First-principles data

compound & space group & case & functional & remark & result & measured \\
\hline
ordered Ga$_{0.5}$Al$_{0.5}$Sb & Cm & -2% (001) biaxial strain & DFT (PBE) & - & lattice constant a 6.164 Å; lattice constant b 5.473 Å; lattice constant c 6.295 Å; density 6.058 g/cm³; mean distance to the nearest neighbour 2.804 Å; shortest distance from Al to its first shell of neighbours 2.781 Å & - \\
Sn2SSe3 & P-3m1 & - & DFT (PBE) & doubtful & density of states within about 0.4 eV of the Fermi level 0.390 states/eV per atom & - \\
Ga$_3$PO$_7$ & R3m & - & DFT (PBE) & - & lattice constant a 8.018 Å; lattice constant c 6.822 Å; density 4.618 g/cm³; mean distance to the nearest neighbour 1.733 Å; shortest distance from O to its first shell of neighbours 1.529 Å; longest distance from O to its first shell of neighbours 1.918 Å & a = 7.897, c = 6.757 Å (single crystal, 293 K, single-crystal X-ray diffraction), density 4.807 g/cm³ (single crystal, 293 K, X-ray density, single-crystal XRD) \\
PdHfO3 & R-3 & - & r2SCAN meta-GGA & - & density of states within about 0.2 eV of the Fermi level 1.060 states/eV per atom & - \\
Sr$_2$ZrSnO$_6$ & Pmna & - & SevenNet-l3i5 (machine-learned potential) & - & lowest optical phonon at the zone centre (negative if imaginary) -72.91 cm⁻¹ & - \\
InGaAsSb & Pm & strained +3% in shear between [100] and [010] & PET-OMAD-S (machine-learned potential) & - & energy relative to the unstrained cell 2.123 meV/atom; shear stress 0.793 GPa & - \\
chalcopyrite CuAlS$_2$ & - & - & DFT-LDA & - & hole mass (harmonic mean over directions) 0.625 m_e & hole mass 1.1 m_e (single crystal, heavy holes, topmost valence band V1, from exciton translation mass 1.0-1.3, exciton reflectivity analysis) \\
VO$_2$ & Fm$\bar{3}$m & - & DFT (PBEsol) & - & density of states within about 0.2 eV of the Fermi level 0.654 states/eV per atom; mean Fermi velocity 1.484 10⁵ m/s; spin polarisation near the Fermi level 100 %; largest spin moment on one atom 1.112 μB & - \\
BiNbSi$_2$ & P6$_3$mc & - & r2SCAN+D3(BJ) & - & density of states within about 0.2 eV of the Fermi level 0.423 states/eV per atom & - \\
Hf$_3$Zr$_4$N$_7$ & C2/m & (100) biaxial strain, ε$_∥$ = +3%, ε$_⊥$ = 0 & DFT (PBE) & - & mean distance to the nearest neighbour 2.307 Å; shortest distance from N to its first shell of neighbours 2.282 Å; longest distance from N to its first shell of neighbours 2.388 Å & - \\
AlSb & Cmcm & - & DFT (PBEsol) & - & longest distance from Sb to its first shell of neighbours 2.846 Å & - \\
Ge3Si & P-4m2 & - & r2SCAN meta-GGA & - & elastic constant C33 137.5 GPa; elastic constant C44 71.14 GPa; Poisson's ratio (Hill average) 0.201; Vickers hardness (empirical estimate) 8.898 GPa; longitudinal speed of sound in a polycrystal 5.840 km/s; transverse speed of sound in a polycrystal 3.575 km/s & - \\
tetragonal Co3 Ir3 Mo1 Ti1 & P$\bar{4}$m2 & - & MACE-MPA-0 (machine-learned potential) & - & energy of formation -0.32 eV per atom & - \\
LaBiIn2O6 & P-3m1 & - & DFT (PBEsol) & - & volume 15.3 Å³ per atom & - \\
Li$_2$TaSbO$_6$ & R$\bar{3}$ & - & PW91 & doubtful: it includes the strain energy of another functional's geometry & energy of formation -2.20 eV per atom & - \\
BaSnN$_3$ & Pm$\bar{3}$m & - & DFT (PBE) & - & density of states within about 0.4 eV of the Fermi level 1.085 states/eV per atom & - \\